Calculated properties

## AlGaPBi (Cc, #9)
HSE06 results
mean atomic volume: 25.4 A^3/atom

## Y2HfN3 (C2/m)
HSE06 results
mean atomic volume: 13.3 A^3/atom

## Ti$_{2}$MoRu$_{9}$ (P-3m1, #164)
HSE06 results
mean atomic volume: 13.8 A^3/atom

## D022 VPt$_{3}$ (I4/mmm, #139)
r²SCAN+rVV10 results
mean atomic volume: 14.6 A^3/atom
experimental value: volume 14.58 Å³/atom (diffraction)

## AgZnAsS$_{4}$ (I-4, #82)
PBEsol results
mean atomic volume: 20.7 A^3/atom

## delafossite silver indium oxide (R-3m, #166)
r2SCAN results
mean atomic volume: 14.8 A^3/atom
experimental value: volume 14.63 Å³/atom (diffraction)

## ordered Ga$_{0.4}$Al$_{0.6}$P (R3m, #160)
MACE-MPA-0 (machine-learned potential) results
mean atomic volume: 20.8 A^3/atom

## TiWS2Te2 (P-6m2), -2% uniaxial strain along [11-20]
optB88-vdW results
mean atomic volume: 22.4 A^3/atom